crystal & space group & case & experimental value & method & remark & volume per atom [A^3/atom] \\
\hline
Tl$_{2}$ZnSnSe$_{4}$ & I$\bar{4}$2m & - & - & AM05 & - & 27 \\
Pb$_{2}$H$_{3}$I & P$\bar{3}$m1 & - & - & revTPSS & - & 19 \\
Mg$_{3}$YTe$_{4}$ & Cmmm & - & - & SCAN & - & 27 \\
AuAlSnSe$_{4}$ & I$\bar{4}$ & - & - & rVV10 & - & 27 \\
BaCa$_{2}$NP & P4/mmm & at 6 GPa & - & OFR2 & - & 22 \\
ZrNb2Mn & P4/mmm & +1.5% uniaxial strain along [110] & - & PBEsol & - & 17 \\
NbWMoS$_{6}$ & P3m1 & - & - & vdW-DF3-opt1 & - & 18 \\
Ca$_{8}$Zn$_{6}$CdIn & Cmmm & - & - & PBEsol & - & 25 \\
zeta-FeZn$_{13}$ & - & +2.4% equibiaxial strain in (001) & unstrained FeZn13 (C2/m): volume 14.66 Å³/atom (293 K, diffraction) & PBEsol & - & 14 \\
V$_{3}$Cr$_{3}$Ge$_{2}$ & R32 & +0.8% equibiaxial strain in (0001) & - & PBEsol & - & 12 \\
NbMnAs & P$\bar{6}$2m & - & - & LDA & not the ground state; doubtful: it relaxed to a cell whose proportions differ from the given one's by over 8% & 14 \\
Cs3NaS2 & P-4m2 & - & - & PBEsol & - & 39 \\
Cu$_{2}$CdGeSe$_{2}$Te$_{2}$ & Fmm2 & ε_[100] = -1.6%, uniaxial & - & PET-OMat-S (machine-learned potential) & - & 26 \\
Nb$_{2}$CoAl$_{3}$ & Cmmm & - & - & MACE-MPA-0 (machine-learned potential) & - & 15 \\
β′-TaRu & - & ε_[001] = -1.5%, uniaxial & unstrained TaRu (P4/mmm): volume 15.79 Å³/atom (diffraction) & r²SCAN & - & 16 \\
L10 FeNi & - & - & volume 11.49 Å³/atom (diffraction) & r2SCAN-L & - & 11 \\
full-Heusler VCo$_{2}$Sn & - & - & volume 13.37 Å³/atom (diffraction) & HSE12s & doubtful: the cell isn't fully relaxed & 16 \\
C4H4TlI3N2 & P-1 & - & - & rVV10 & - & 20 \\
La2FeGaC & P4/mmm & - & - & r2SCAN+rVV10 & - & 21 \\
Ta$_{5}$Cr$_{4}$ & I4/mmm & -2% equibiaxial strain in (110) & - & SevenNet-l3i5 (machine-learned potential) & - & 15 \\
CuBSSe & Cc & at 12 GPa & - & r²SCAN & - & 14 \\
C$_{4}$H$_{12}$F$_{4}$O$_{2}$S$_{2}$Sn$_{2}$ & P$\bar{1}$ & at 4.5 GPa & - & r2SCAN+rVV10 & - & 9 \\
Rh4Cu2In2BC & I4/mmm & - & - & r²SCAN & - & 13 \\
BaPb$_{3}$ & R$\bar{3}$m & - & - & PET-MAD-S 1.6 (machine-learned potential) & - & 34 \\
SrCu2GeSb2 & P-3m1 & - & - & PBEsol & - & 22 \\
YPd$_{2}$Zn$_{3}$ & P6/mmm & - & - & PET-OMAD-S (machine-learned potential) & - & 17 \\
NbCo$_{4}$Pt & F$\bar{4}$3m & +3% equibiaxial strain in (001) & - & PET-OMat-S (machine-learned potential) & - & 13 \\
Zr$_{4}$CoNi & I422 & - & - & HSE06 & - & 18 \\
zirconium diselenide & R$\bar{3}$m & - & - & LDA & - & 24 \\
Nb$_{2}$CSe$_{2}$ & R$\bar{3}$m & +1% equibiaxial strain in (0001) & - & r2SCAN+D3(BJ) & - & 17 \\
C$_{14}$H$_{4}$S$_{12}$ & P$\bar{1}$ & ε_[010] = +2%, uniaxial & unstrained C14H4S12 (P-1): volume 15.67 Å³/atom (292 K, diffraction) & rVV10 & - & 15 \\
MoTiHf$_2$O$_8$ & C2/m & - & - & PET-OMat-S (machine-learned potential) & - & 12 \\